Simulation summary

BeGaPTe (R3m, #160) by r2SCAN+rVV10 → E_form -0.5 eV atom⁻¹
GaZr3 (Pmma, #51) by r2SCAN → E_form -0.3 eV atom⁻¹
MgO2Zn (Fd-3m, #227) by r2SCAN → E_form -2.3 eV atom⁻¹
Co5Ni2Pt5 (P21/m) by r2SCAN → E_form -0.1 eV atom⁻¹
Gd2Ti2O7 (Fd-3m) by r2SCAN → E_form -3.6 eV atom⁻¹; vs experimental value: formation enthalpy -3823 kJ/mol (high-temperature oxide melt solution calorimetry)
F6MgZr (P21/c, #14) by r2SCAN → E_form -4.0 eV atom⁻¹
BaSrI4 (P212121) by r2SCAN+rVV10 → E_form -2.0 eV atom⁻¹
GePtSb (P213, #198) by r2SCAN → E_form -0.4 eV atom⁻¹
KNaWMo2O10 (P212121) by r2SCAN+U+rVV10 → E_form -2.1 eV atom⁻¹
BiSe (R3m, #160) by r2SCAN+D4 → E_form -0.3 eV atom⁻¹; vs experimental value: BiSe (P-3m1): formation enthalpy -48.1 kJ/mol, or -0.249 eV/atom (298.15 K, direct synthesis calorimetry)
AgPt3 (R-3m, #166) by r2SCAN → E_form 0.0 eV atom⁻¹
HfN5Ti4 (R-3m, #166) by r2SCAN → E_form -1.9 eV atom⁻¹
Ba3Pd2 (P63/mmc) by r2SCAN → E_form -0.5 eV atom⁻¹
Sc2Te3 (P2/m), no spin by r2SCAN+rVV10 → E_form -1.4 eV atom⁻¹
CsHf4N5 (R-3m, #166) by r2SCAN+rVV10 → E_form -1.7 eV atom⁻¹
As24Ge16MnP7SbZn15 (P1, #1) by r2SCAN → E_form -0.2 eV atom⁻¹
CuNb5Sn4 (P4/mmm, #123) by r2SCAN+rVV10 → E_form 0.1 eV atom⁻¹
PrPtY (Pnma, #62) by PBEsol → E_form -0.8 eV atom⁻¹
Ag2AuIn3O6 (C2/m, #12) by r2SCAN+rVV10 → E_form -1.3 eV atom⁻¹
Te10V7 (P-1, #2) by r2SCAN+rVV10 → E_form -0.6 eV atom⁻¹
Sc7IrMo8O32 (C2/m) by r2SCAN → E_form -2.6 eV atom⁻¹
PReTa2 (I-42m, #121) by r2SCAN+rVV10 → E_form -0.5 eV atom⁻¹
Ge4Nb16RbTe16 (C2/m, #12) by r2SCAN+rVV10 → E_form -0.6 eV atom⁻¹
As2P2S7 (P21/c, #14) by r2SCAN+rVV10 → E_form -0.2 eV atom⁻¹
CaHfN2 (I41/amd, #141) by r2SCAN → E_form -1.7 eV atom⁻¹
Al3Si6Y5Zr (Imm2, #44) by r2SCAN → E_form -0.8 eV atom⁻¹
Al5HfMgNb2Sc (R-3m, #166) by PBEsol → E_form -0.3 eV atom⁻¹
tetragonal LiO2Y by r2SCAN → E_form -3.1 eV atom⁻¹
AuCK (Cmcm, #63) by r2SCAN → E_form -0.2 eV atom⁻¹
Sr4Ru7Sb8 (C2/m) by r2SCAN → E_form -0.5 eV atom⁻¹
Cu15Nb4S20Ta (R3m, #160) by r2SCAN → E_form -0.7 eV atom⁻¹
O5Sb2 (Pnma, #62) by r2SCAN → E_form -1.4 eV atom⁻¹; vs experimental value: O5Sb2 (cubic): formation enthalpy -234.4 kcal/mol (298 K)